DFT results

Task: estimate the rev-vdW-DF2 result for SnGe$_2$Te$_3$ (Cm, monoclinic).
Answer: average volume per atom 30.9 Å³ per atom

Q: What does DFT (r2SCAN) give for In6PSb5 (P3m1)?
A: The ρ is 5.472 g cm⁻³, the nearest-neighbor distance averaged over all atoms is 2.764 angstrom, the unit cell dimension a is 4.550 angstrom, the c-axis length is 22.49 angstrom and the average distance from the In site to its 4 nearest neighbors is 2.796 angstrom.

Q: What does hybrid DFT (HSE06) give for dinickel germanide (P6$_3$/mmc, hexagonal) (biaxially strained by +1% in the (0001) plane) (remark: without LO-TO splitting)?
A: The highest-frequency Γ mode without LO–TO splitting is 282 cm-1.

Task: estimate the DFT-PBEsol result for K$_2$LuTlI$_6$ (R3, rhombohedral) (remark: without LO-TO splitting).
Answer: highest-frequency Γ mode without LO–TO splitting 123 cm-1

Task: estimate the DFT-PBEsol result for CMo$_2$ (P-3m1, trigonal) (remark: without LO-TO splitting).
Answer: highest-frequency Γ mode without LO–TO splitting 627 cm-1

Task: estimate the DFT-PBEsol result for Cu$_3$Au$_2$Sn (C2/m, monoclinic) ((010)-plane biaxial strain: -3%, cell clamped out of plane) (remark: without LO-TO splitting).
Answer: highest-frequency Γ mode without LO–TO splitting 222 cm-1

As measured, Al2CO (wurtzite, P63mc) has a density of 3.09 g/cm³ (X-ray density).
Q: What does hybrid DFT (HSE06) give for aluminum monoxycarbide (P-4m2, tetragonal)?
A: The unit cell dimension a is 3.276 angstrom, the c-axis length is 4.117 angstrom, the ρ is 3.080 g cm⁻³, the nearest-neighbor distance averaged over all atoms is 1.924 angstrom and the Al–neighbour distance averaged over the 4 closest atoms is 1.935 angstrom.

Q: What does hybrid DFT (HSE06) give for VPbO2 (R-3m)?
A: The electronic density of states near the Fermi level (within about 0.2 eV) is 0.094 states/eV per atom, the electron spin polarization in an energy window around E$_F$ is 22.97 % and the largest on-site spin moment is 1.699 μB.

Task: estimate the optPBE-vdW result for scandium niobate (C2/c, monoclinic) (remark: doubtful).
Answer: orientationally averaged effective hole mass (harmonic average) 2.445 m_e

Experimentally, Ni2CuSn (Fm-3m) has a volume of 13.05 Å³/atom (diffraction).
Task: estimate the DFT (LDA) result for Ni$_2$CuSn (I-4m2, tetragonal).
Answer: average volume per atom 12.4 Å³ per atom

Task: estimate the r²SCANh result for Sr$_2$MnZnO$_2$Se$_2$ (Cm, monoclinic).
Answer: total magnetic moment per atom 0.00 Bohr magnetons per atom

Q: What does DFT (r2SCAN) give for CuScO2 (C2/m)?
A: The Voigt–Reuss–Hill shear modulus is 48.03 GPa, the Hill Young's modulus E$_H$ is 130.1 GPa, the highest Gamma-point phonon wavenumber of the calculated cell is 700.8 cm-1, the Poisson's ratio (Voigt–Reuss–Hill average) is 0.355, the longitudinal sound velocity v$_l$ (polycrystalline) is 6.847 km/s and the transverse acoustic velocity v$_T$ in polycrystalline form is 3.250 km/s.